First-principles data

r2SCAN meta-GGA predicts that c-BN has a bulk elastic modulus of 392 GPa. Experiment gives BN (F-43m) a bulk modulus of 400 GPa (zinc blende, Brillouin scattering).

DFT-LDA predicts that monoclinic Mo$_{3}$WS$_{6}$Se$_{2}$ [#6] has a calculated width of the largest electronic gap close to E$_{F}$ of 0.678 eV and a calculated energy of the lowest unoccupied state relative to the highest occupied state of 0.678 eV.

DFT (PBEsol) predicts that neutral antisite Ga on the Al sublattice (GaAl) (next to 1 As and 3 Sb) in trigonal Al$_{2}$GaAs$_{2}$Sb [#156] (vs. pure elements, 24 atoms/cell) has an E$_{form}$ of 0.02 eV.

DFT (PBE) gives orthorhombic NbTiGe$_{2}$ [#65] a N(E) within ~0.2 eV of E$_{F}$ of 0.527 states/eV per atom and a Fermi velocity averaged over the Fermi surface of 4.196 10⁵ m/s.

DFT (PBEsol) gives tetragonal MnYSi [#129] a cell parameter a of 3.876 angstrom, a c of 7.082 angstrom, a mass density of 5.367 g/cc, an average nearest-neighbor distance of 2.564 angstrom and a shortest interatomic contact of 2.399 angstrom. When it is measured, a = 3.97, c = 7.15 Å (powder).

HSE06 hybrid DFT predicts that the (001) facet of gamma-SnF$_{2}$ [#92] (8.2 Å slab) has a calculated band gap of 4.64 eV.

DFT (PBEsol) gives V substituting for Ta (site 1 of 3) in Zr2Ta5C7 [P-1] (1 in 10) a cell parameter a of 3.166 angstrom, a b lattice parameter of 5.493 angstrom, a c of 9.510 angstrom, an average distance from the dopant site to its 6 nearest neighbors of 2.213 angstrom and an atomic volume change ΔΩ/Ω$_{0}$ of -1.030 %.

DFT (PBEsol) gives a thin (001)-oriented layer of Al$_{4}$Ga (thickness ≈ 12 Å, indexed as {311} in the underlying cubic cell, In substituted for the outermost Al) (remark: doubtful) a N(E) within ~0.2 eV of E$_{F}$ of 0.344 states/eV per atom.

DFT (PBEsol) gives the (11-20) surface of MoP [P-6m2] (9.6 Å film) a N(E) within ~0.2 eV of E$_{F}$ of 0.901 states/eV per atom.

DFT (PBEsol) predicts that a neutral vacant Sn site (VSn) in rhombohedral SnMg$_{2}$GeO$_{6}$ [#146] (vs. pure elements, 40 atoms/cell) (remark: doubtful: it includes the strain energy of another functional's geometry) has an E$_{form}$ of 10.12 eV.

DFT (PBEsol) predicts that orthorhombic Co$_{2}$PAs [#31] has a cell parameter a of 3.314 angstrom, a b lattice parameter of 5.196 angstrom, a c of 5.593 angstrom, a mass density of 7.717 g/cc, an average nearest-neighbor distance of 2.239 angstrom and a shortest interatomic contact of 2.189 angstrom.

AM05 predicts that P substituting for S in wurtzite CdS [P63mc] (under +0.75% of biaxial strain in the (0001) plane, 1 in 18) (remark: doubtful) has a net spin magnetic moment per cell of 0.254 μ_B and a largest local spin magnetic moment μ$_{spin}$ of 0.049 μ_B.

DFT (PBEsol) predicts that Mg substituting for Ag in KAg2PS4 [I-42m] (12.5% Mg) has a calculated width of the largest electronic gap close to E$_{F}$ of 1.177 eV and a calculated energy of the lowest unoccupied state relative to the highest occupied state of 0.000 eV. In experiments on undoped KAg2PS4 (I-42m), the band gap is 2.92 eV (powder, optical absorption edge).

DFT (PBE) predicts that trigonal NbTaC$_{2}$ [#164] has a N(E) within ~0.2 eV of E$_{F}$ of 0.430 states/eV per atom and a Fermi velocity averaged over the Fermi surface of 4.375 10⁵ m/s.

r2SCAN meta-GGA predicts that the (11-20) facet of trigonal Al$_{3}$PAs$_{2}$ [#156] (4.0 Å slab) has an average nearest-neighbor distance of 2.339 angstrom, a film thickness measured between the outermost atomic centers of 2.485 angstrom and a shortest interatomic contact of 2.284 angstrom.

DFT (PBE) predicts that the (110) facet of tetragonal TiHfN$_{2}$ [#123] (4.3 Å slab) has a N(E) within ~0.2 eV of E$_{F}$ of 0.493 states/eV per atom.

DFT (PBE) gives a neutral vacant C site (VC) (next to 4 Si) in trigonal SnSiC$_{2}$ [#156] (vs. pure elements, 32 atoms/cell) (remark: doubtful: it includes the strain energy of another functional's geometry) an E$_{form}$ of 2.88 eV.

DFT (PBEsol) gives the (010) facet of orthorhombic NbTa$_{2}$CN$_{2}$ [#38] (13.8 Å slab) a WF of 4.34 eV.

MACE-MPA-0 (machine-learned potential) gives rhombohedral Al$_{5}$PAs$_{4}$ [#160] an E$_{form}$ of -0.51 eV/atom.

r2SCAN meta-GGA predicts that the (10-10) surface of TiSe [P63/mmc] (11.6 Å film) has a N(E) within ~0.2 eV of E$_{F}$ of 0.847 states/eV per atom.

DFT (PBEsol) predicts that monoclinic Al$_{3}$GaSc$_{2}$N$_{6}$ [#8] has a mean interatomic distance between gallium and its 4 nearest neighbouring atoms of 1.956 angstrom and a mean interatomic distance between scandium and its 4 nearest neighbouring atoms of 2.050 angstrom.

HSE06@PBE predicts that the (100) facet of tetragonal ZrO$_{2}$ (5.3 Å slab) has an IP of 5.70 eV.

r2SCAN meta-GGA gives a sheet of SnBiSbSe4 (remark: doubtful) an IP of 5.69 eV.

MACE-MPA-0 (machine-learned potential) gives monoclinic Al$_{5}$Cu$_{2}$Ni$_{2}$Ir [#8] an E$_{form}$ of -0.49 eV/atom.

PET-OMat-S (machine-learned potential) gives trigonal Pb$_{3}$Ta$_{3}$SeS$_{5}$ [#157] an E$_{form}$ of -0.83 eV/atom.

DFT (PBEsol) gives a neutral N vacancy (next to 4 Sn) in GeSn5N8 [F-43m] (28-atom cell) an average outward relaxation of the first-neighbor shell around the defect of -0.017 angstrom and a maximum host-atom displacement of 0.195 angstrom.

DFT (PBEsol) gives the (10-10) facet of hexagonal SiC [#194] (7.4 Å slab) a N(E) within ~0.2 eV of E$_{F}$ of 0.430 states/eV per atom.

r2SCAN meta-GGA gives rhombohedral LaOF [R-3m] an atomic volume of 15.9 Å³ per atom. Measurements on LaOF (R-3m) find a volume of 15.96 Å³/atom (diffraction).

PET-OMat-S (machine-learned potential) predicts that Bi at the Zr position (BiZr) in trigonal TiZrHfN$_{3}$ [#156] (1 in every 4 substituted) has a substitution energy of 7.23 eV.

DFT (PBE) gives Ba2Ca2Li3MgZn4 [Pm] a N(E) within ~0.4 eV of E$_{F}$ of 0.671 states/eV per atom and an enthalpy of mixing ΔH$_{mix}$ from the Amm2 end members BaCaMg$_{2}$Zn$_{2}$ and BaCaLi$_{2}$Zn$_{2}$ of -2.277 meV per atom.

revPBE gives the (100) facet of eta2-CuAl (6.0 Å slab) (remark: doubtful: it includes the strain energy of another functional's geometry) a γ$_{surf}$ of 1.27 J m⁻².

PBEsol+D3(BJ) gives In at the Cd position (InCd) in tetragonal CdCl$_{2}$ [#115] (1 in every 8 substituted) (remark: doubtful: it includes the strain energy of another functional's geometry) a substitution energy of 0.93 eV.